Simulation summary

We ran DFT-PBE on zinc-blende ZnTe and found that its volume per atom is 29.5 Å³/atom. In the lab, it shows a volume of 28.22 Å³/atom (diffraction).

We ran PET-OMAD-S (machine-learned potential) on wurtzite MgO and found that its volume per atom is 11.9 Å³/atom. When MgO (Fm-3m) is measured, the volume is 9.34 Å³/atom (300 K, diffraction).

We ran PET-OMat-S (machine-learned potential) on NaLuO2 (I41/amd) (+0.75% biaxial strain in the (001) plane) and found that its volume per atom is 13.0 Å³/atom.

When HgI (No. 186) is calculated with r2SCAN+D3(BJ), the volume per atom is 38.4 Å³/atom. As measured, HgI (I4/mmm) has a volume of 34.92 Å³/atom (150 K, diffraction).

When B2 ScAg is calculated with DFT-PBEsol, the volume per atom is 19.3 Å³/atom. Measurements on it find a volume of 19.86 Å³/atom (diffraction).

We ran PBE+U on Ag2Mn2Si2O7 (No. 40) and found that its volume per atom is 14.0 Å³/atom.

When GaAl7N8 (No. 123) is calculated with MACE-MPA-0 (machine-learned potential), the volume per atom is 8.5 Å³/atom.

We ran PBE+rVV10L on LuTaN2F2 (No. 115) and found that its volume per atom is 12.0 Å³/atom.

When Pt3Cu (No. 47) (external pressure of 2.5 GPa) is calculated with MEAM (force field), the volume per atom is 14.3 Å³/atom.

We ran DFT (r2SCAN) on Ga3SbAs2 (No. 156) and found that its volume per atom is 24.8 Å³/atom.

We ran optB88-vdW on Bi2S3 (R-3m) and found that its volume per atom is 26.9 Å³/atom. Experiment gives Bi2S3 (Pnma) a volume of 25.36 Å³/atom (diffraction).

When SnGe2SiO8 (No. 47) (uniaxial strain ε = -2% along [010]) is calculated with DFT-PBE, the volume per atom is 9.9 Å³/atom.

We ran PET-MAD-S 1.6+D3(BJ) (machine-learned potential) on SiO2 (No. 15) (uniaxial strain ε = +3% along [001]) and found that its volume per atom is 14.1 Å³/atom. When unstrained SiO2 (C2/c) is measured, the volume is 17.22 Å³/atom (diffraction).

We ran PET-OMAD-S (machine-learned potential) on ZrN (No. 194) (ε_biax = -1.5% in the (0001) plane) and found that its volume per atom is 11.5 Å³/atom. In the lab, unstrained ZrN (Fm-3m) shows a volume of 11.99 Å³/atom (diffraction).

When BaZrAl6 (P4/mmm) is calculated with PET-OMat-S (machine-learned potential), the volume per atom is 20.9 Å³/atom.

When GaRu2Al (No. 225) is calculated with PET-OMat-S (machine-learned potential), the volume per atom is 13.7 Å³/atom.

When GaP (No. 187) is calculated with DFT-PBE, the volume per atom is 18.0 Å³/atom. In the lab, GaP (F-43m) shows a volume of 20.24 Å³/atom (diffraction).

We ran MACE-MPA-0 (machine-learned potential) on TaNbTiVO8 (No. 8) and found that its volume per atom is 13.5 Å³/atom.

When Ba2Mn2Sb2O (P63/mmc) is calculated with DFT-PBEsol (remark: not the ground state), the volume per atom is 26.2 Å³/atom. As measured, it has a volume of 27.50 Å³/atom (diffraction).

When Zn4S3Se (P3m1) is calculated with DFT-PBEsol, the volume per atom is 20.0 Å³/atom.

We ran CHGNet 0.3.0 (machine-learned potential) on Sn4Ge3C (No. 215) (uniaxial strain ε = -1.2% along [111]) and found that its volume per atom is 25.5 Å³/atom.

When YGaAlN3 (Cm) is calculated with DFT-PBEsol, the volume per atom is 12.7 Å³/atom.

We ran PET-MAD-S 1.6 (machine-learned potential) on Y2Sc5N7 (No. 166) (ε_biax = +3% in the (0001) plane) and found that its volume per atom is 12.8 Å³/atom.

When VPtSi (No. 216) (external pressure of 16 GPa) is calculated with DFT (r2SCAN), the volume per atom is 15.1 Å³/atom.